crystal; symmetry; system; functional; remark; result; expt.
Al2GaInN4; No. 160; -; PET-MAD-S 1.6 (machine-learned potential); -; "average κL at 300 K 68.63 W/(m K); phonon thermal conductivity κph in the plane normal to c at 300 K 89.86 W/(m K); average κL at 300 K (isotopically pure) 70.69 W/(m K)"; -
BiO2; C2/c; -; PET-OMat-S (machine-learned potential); -; "average κL at 300 K 3.010 W/(m K); average κL at 300 K (isotopically pure) 3.011 W/(m K)"; -
CuPt-ordered Ga0.5Al0.5As; -; -; PET-MAD-S 1.6 (machine-learned potential); -; "average κL at 300 K 40.39 W/(m K); phonon thermal conductivity κph in the plane normal to c at 300 K 42.71 W/(m K); lattice thermal conductivity parallel to c (300 K) 35.75 W/(m K); average κL at 300 K (isotopically pure) 41.11 W/(m K)"; Ga0.5Al0.5As (alloy, F-43m): thermal conductivity = 11 W/(m K) (alloy)
V2BiYO8; No. 119; -; PBEsol; -; "average κL at 300 K 3.732 W/(m K); phonon thermal conductivity κph in the plane normal to c at 300 K 3.328 W/(m K); lattice thermal conductivity parallel to c (300 K) 4.540 W/(m K); average κL at 300 K (isotopically pure) 3.734 W/(m K)"; -
YRbS2; No. 166; -; PET-OMAD-S (machine-learned potential); -; "average κL at 300 K 4.130 W/(m K); phonon thermal conductivity κph in the plane normal to c at 300 K 4.714 W/(m K); lattice thermal conductivity parallel to c (300 K) 2.963 W/(m K); average κL at 300 K (isotopically pure) 4.167 W/(m K)"; -
B3 BeSe; -; +3% biaxial strain in the (001) plane; PET-OMat-S (machine-learned potential); -; "average κL at 300 K 82.89 W/(m K); phonon thermal conductivity κph in the plane normal to c at 300 K 83.36 W/(m K); lattice thermal conductivity parallel to c (300 K) 81.92 W/(m K); average κL at 300 K (isotopically pure) 173.1 W/(m K)"; -
Ga3AlN4; P-43m; +0.8% biaxial strain in the (001) plane; PET-OMat-S (machine-learned potential); -; "average κL at 300 K 102.2 W/(m K); phonon thermal conductivity κph in the plane normal to c at 300 K 102.6 W/(m K); lattice thermal conductivity parallel to c (300 K) 101.3 W/(m K); average κL at 300 K (isotopically pure) 111.4 W/(m K)"; -
ordered Ga0.5Al0.5N; No. 156; -; PBEsol; doubtful: two programs disagree under PBEsol; "average κL at 300 K 173.7 W/(m K); lattice thermal conductivity parallel to c (300 K) 124.0 W/(m K); average κL at 300 K (isotopically pure) 186.3 W/(m K)"; -
ZnCN2; No. 122; -; PET-OMat-S (machine-learned potential); -; "average κL at 300 K 5.288 W/(m K); phonon thermal conductivity κph in the plane normal to c at 300 K 5.300 W/(m K); lattice thermal conductivity parallel to c (300 K) 5.263 W/(m K); average κL at 300 K (isotopically pure) 5.357 W/(m K)"; -
ordered CdSe0.5S0.5; No. 156; 1 + 1 superlattice; PBEsol; -; "average κL at 300 K 8.273 W/(m K); lattice thermal conductivity parallel to c (300 K) 7.942 W/(m K); average κL at 300 K (isotopically pure) 8.540 W/(m K)"; -
SiC; P42/mnm; -3% uniaxial strain along [100]; PET-MAD-S 1.6 (machine-learned potential); -; "average κL at 300 K 391.2 W/(m K); phonon thermal conductivity κph in the plane normal to c at 300 K 334.9 W/(m K); lattice thermal conductivity parallel to c (300 K) 504.0 W/(m K); average κL at 300 K (isotopically pure) 426.9 W/(m K)"; "SiC (6H, P63mc): thermal conductivity = 4.9 W/(cm K) (single crystal, in the basal plane, 300 K, n-type, N impurity 1e17 per cm3, longitudinal heat flow); unstrained SiC (4H, P63mc): thermal conductivity = 4.9 W/(cm K) (298 K, high purity), thermal conductivity = 345 W/(m K) (single crystal, along c, 300 K, semi-insulating)"
CdTe; Pnma; -; PBEsol; -; "average κL at 300 K 1.096 W/(m K); average κL at 300 K (isotopically pure) 1.101 W/(m K)"; CdTe (sphalerite, F-43m): thermal conductivity = 5.85 W/(m K) (300 K)
Cu3AsTe4; No. 121; +2% uniaxial strain along [100]; PET-OMat-S (machine-learned potential); "metallic, and in good metals electrons carry most of the heat; the lattice part leaves out scattering by electrons, so may be too high"; "average κL at 300 K 3.780 W/(m K); phonon thermal conductivity κph in the plane normal to c at 300 K 4.101 W/(m K); lattice thermal conductivity parallel to c (300 K) 3.140 W/(m K); average κL at 300 K (isotopically pure) 3.827 W/(m K)"; unstrained Cu3AsTe4 (phase not stated): thermal conductivity = 5.9 W/(m K) (300 K)
zinc-blende InSb; No. 216; -; PBEsol; -; "average κL at 300 K 13.41 W/(m K); average κL at 300 K (isotopically pure) 13.49 W/(m K)"; thermal conductivity = 0.166 W/(cm K), or 16.6 W/(m K) (298 K)
Mg2SeS; Pmc21; -; PET-OMat-S (machine-learned potential); -; "average κL at 300 K 12.03 W/(m K); average κL at 300 K (isotopically pure) 12.65 W/(m K)"; -
Zn2MgSe3; No. 119; -; r²SCAN; -; "average κL at 300 K 12.75 W/(m K); phonon thermal conductivity κph in the plane normal to c at 300 K 14.29 W/(m K); average κL at 300 K (isotopically pure) 13.42 W/(m K)"; Zn2MgSe3 (alloy, P63mc): thermal conductivity = 2.287 W/(m K) (295 K, photopyroelectric calorimetry)